Calculations on O₄RuTa (#14) with r2SCAN meta-GGA yield a maximum local spin moment of 0.809 μ_B.
With r2SCAN meta-GGA, we obtain for Fe₂O₇Sc₃ (#8) a maximum local spin moment of 4.010 μ_B.
Calculations on Li₂Mn₃NiO₈ (#166) with HSE06 hybrid DFT (remark: not the ground state) yield a maximum local spin moment of 2.696 μ_B. As measured, LiNi0.5Mn1.5O4 (cation-ordered cubic spinel, P4332) has an ordered moment of 2.8 μB (for Mn, 5 K, neutron powder diffraction).
With PBE+U, we obtain for AgCr₂Na₃O₆ (#182) a maximum local spin moment of 2.950 μ_B.
Calculations on F₄KMnNa (#107) with r2SCAN meta-GGA yield a maximum local spin moment of 4.131 μ_B.
With DFT-LDA, we obtain for BiMn2ScO6 (R3) (-2.4% biaxial strain in the (0001) plane, other dimensions held) a maximum local spin moment of 4.208 μ_B.
With RPBE, we obtain for FeVO4 (Cmcm) (remark: not the ground state) a maximum local spin moment of 3.984 μ_B. Experiment gives FeVO4 (P-1) an ordered moment of 4.51 μB (for Fe, the largest of three sites, along the ellipse's major axis, at 2 K, by neutron diffraction).
Calculations on Bi₂GdIO₄ (#123) with DFT (PBEsol) yield a maximum local spin moment of 6.777 μ_B.
Calculations on NiY2O4 (I4/mmm) with HSE06 hybrid DFT yield a maximum local spin moment of 1.705 μ_B.
With PBE+U, we obtain for Gd2CO5 (Cmcm) a maximum local spin moment of 6.840 μ_B.
Calculations on CoF₄In (#215) with DFT (PBE) yield a maximum local spin moment of 2.466 μ_B.
With HSE06 hybrid DFT, we obtain for HgMnS₂ (#115) (remark: not the ground state) a maximum local spin moment of 4.475 μ_B.